[DFT-HSE06] pyrite-type ZnS2: calculated smallest valence-to-conduction band separation at the same k-point = 2.86 eV
[DFT-HSE06] HgZnSnO4 in P4122: calculated smallest valence-to-conduction band separation at the same k-point = 1.81 eV, calculated band-gap energy (incl. SOC) = 1.76 eV
[DFT-r2SCAN] Y2O3 in No. 167: calculated smallest valence-to-conduction band separation at the same k-point = 5.19 eV; vs measured: Y2O3 (Ia-3): band gap = 5.5 eV
[DFT-HSE06] TaAlO4 in No. 13: calculated smallest valence-to-conduction band separation at the same k-point = 5.56 eV
[DFT-r2SCAN] Zn8TeSe2S5 in No. 1: calculated smallest valence-to-conduction band separation at the same k-point = 2.15 eV
[DFT-HSE06] pure-silica chabazite (SiO2): calculated smallest valence-to-conduction band separation at the same k-point = 7.55 eV; vs measured: SiO2 (P42/mnm): optical gap = 8.75 eV (single crystal, 290 K, optical absorption threshold)
[DFT-HSE06] LuNa3F6 in No. 146: calculated smallest valence-to-conduction band separation at the same k-point = 8.63 eV